AlNa2BO4 (No. 82) / DFT (PBEsol) / formation energy: -2.4 eV per atom
Sn2STe (R-3m) / rev-vdW-DF2 / energy relative to the Amm2 structure: -48.39 meV/atom
AgAu8In3 (R3m) / PET-OMat-S (machine-learned potential) (remark: without LO-TO splitting) / highest zone-center phonon frequency: 201 cm⁻¹
Sc5LuSe4S4 (No. 2) / mBEEF / calculated band gap: 0.0 eV
WTe3 (No. 63) / DFT-LDA / density of states within about 0.2 eV of the Fermi level: 0.390 states/eV per atom
HfSnPtTe6 (P3m1) / r²SCAN+D3(BJ) / formation energy: -0.5 eV per atom
C16H10HgN4O2 (No. 2) / rVV10 / hole mass (harmonic mean over directions): 1.665 m_e
SnCu2SiP4 (No. 42) / DFT (PBEsol) / calculated band gap: 0.0 eV
C5H10N2O7P2 (No. 2), 2 GPa / HSE06+D3 / longest distance from C to its first shell of neighbours: 1.530 Å / change in volume: -6.298 %
NiW3Nb2 (No. 5), 8 GPa / DFT (PBEsol) / density of states within about 0.2 eV of the Fermi level: 0.948 states/eV per atom
VAu2 (Cmcm), -1.5% uniaxial strain along [100] / DFT (PBEsol) / volume: 16 Å³ per atom [observed: unstrained VAu2 (Cmcm): volume 15.93 Å³/atom (diffraction)]
POF (No. 4) / rVV10 / volume: 16 Å³ per atom
SrB2S4 (No. 148), +1% (0001) biaxial strain / DFT (PBEsol) / calculated band gap: 2.7 eV
BaCdO2 (P4/mmm) / DFT-LDA / formation energy: -1.9 eV per atom
InIrY (No. 12), constrained to the YCoIn lattice / r²SCAN+rVV10 / density of states within about 0.2 eV of the Fermi level: 0.583 states/eV per atom
Bi4Au4Sr (No. 87) / DFT (PBEsol) / calculated band gap: 0.0 eV
diiron carbide (Fe2C) (No. 140), 12 GPa / BEEF-vdW / net magnetic moment: 1.2 μB per atom [observed: Fe2C (ε) at ambient pressure: saturation moment per atom 1.15 μB]
LuIBr (No. 11) / rVV10+SOC / density of states within about 0.2 eV of the Fermi level: 0.669 states/eV per atom
Rb2TeBr2Cl2I2 (No. 12), uniaxial [010] strain of -4.5% / DFT (PBEsol) / hole mass (harmonic mean over directions): 1.202 m_e / energy relative to the unstrained cell: 2.289 meV/atom / uniaxial stress, positive in tension: -0.387 GPa
TaCd2N3 (No. 12), +2.4% [100] uniaxial strain, lateral dimensions fixed / r2SCAN meta-GGA / mean electron effective mass: 0.29 electron masses
CN6O (No. 62), 2 GPa / r²SCAN+D3(BJ) / onset of strong absorption (10 per μm): 3.921 eV / reflectance at 589 nm: 12.46 % / refractive index at 589 nm: 2.091 / extinction coefficient at 589 nm: 0.000 / refractive index at 193 nm: 2.008 / extinction coefficient at 193 nm: 0.509
Ti5P6 (Cmmm) / MACE-MPA-0 (machine-learned potential) (remark: without LO-TO splitting) / highest zone-center phonon frequency: 385 cm⁻¹
FeCuO3 (R-3) / TASK / largest spin moment on one atom: 3.092 μB
yttrium oxyiodide (YOI) (No. 166), +1.2% (0001) biaxial strain / r²SCAN+rVV10 / calculated smallest direct gap: 2.833 eV
MnPb4Se2Te3 (No. 107), -2.4% (001) biaxial strain / HSE06 hybrid DFT (remark: not the ground state) / net magnetic moment: 0.5 μB per atom
Fe4W (No. 87) / r2SCAN meta-GGA (remark: doubtful) / density of states within about 0.2 eV of the Fermi level: 1.383 states/eV per atom / shear modulus (Hill average): 130.6 GPa / Young's modulus (Hill average): 343.7 GPa / elastic constant C11: 464.8 GPa / elastic constant C12: 207.4 GPa / elastic constant C13: 263.4 GPa
Ag4MgAs2 (No. 166) / DFT (PBEsol) / volume: 18 Å³ per atom
NaInGa4Se8 (P-42m) / optB86b-vdW / calculated band gap: 0.5 eV
AuScCaSe3 (No. 11) / PET-OMAD-S (machine-learned potential) (remark: without LO-TO splitting) / highest zone-center phonon frequency: 258 cm⁻¹
platinum ditelluride (PtTe2) (No. 194) / DFT-LDA (remark: doubtful: it includes the strain energy of another functional's geometry) / energy relative to the octahedral (1T) structure: 283.9 meV/atom
WZnCa2O6 (No. 87) / DFT (PBEsol) / onset of strong absorption (10 per μm): 3.244 eV / reflectance at 589 nm: 18.60 % / refractive index at 589 nm: 2.517 / extinction coefficient at 589 nm: 0.000 / refractive index at 193 nm: 2.189 / extinction coefficient at 193 nm: 0.727
PbLa2Nb2O9 (I4/mmm) / rMS-RPBEl / mean electron effective mass: 0.45 electron masses